Computed values

- Co2HfSi2 in I4/mmm, #139, Hf-site Bi (Bi_Hf), 1 in 5: PBEsol substitution energy 4.31 eV
- Ag3As2FrRb2 in R-3m, #166, As-site Si (Si_As), 1 in 8: HSE06 computed largest gap near EF 1.097 eV, computed HOMO-LUMO energy gap ΔEHL 0.000 eV, total magnetic moment per cell 1 μ_B, largest local magnetic moment (spin contribution) 0.176 μ_B
- CaGaGePd2 in P4/nmm, #129, neutral Ge-on-Pd antisite defect (Ge_Pd) (4-fold site), 30-atom cell, from the pure elements: PET-OMat-S (machine-learned potential) energy of formation 0.99 eV
- thortveitite-type indium disilicate: r2SCAN unit cell dimension a 6.650 angstrom, unit-cell parameter b 8.634 angstrom, unit-cell edge length c 4.711 angstrom, angle between the a and c axes of the conventional cell 102.8 degrees; vs observed: a = 6.626, b = 8.604, c = 4.707 Å (single crystal, 300 K, single-crystal X-ray diffraction, on the paper's own axes)
- BaCaZn in C2/m: r2SCAN shortest interatomic distance 2.556 angstrom
- Cu4InSb in F-43m, #216: PET-MAD-S 1.6 (machine-learned potential) E_form 0.10 eV atom⁻¹
- BiSn5Y8 in I-4, #82, neutral vacancy on the Y sublattice (V_Y) (site 1 of 2), 28-atom cell: PBEsol density of states within about 0.4 eV of the Fermi energy 0.503 states/eV per atom
- UO2Br in Cmcm, sheet, 2 layers: rVV10 cleavage energy Ecl 0.29 J m⁻²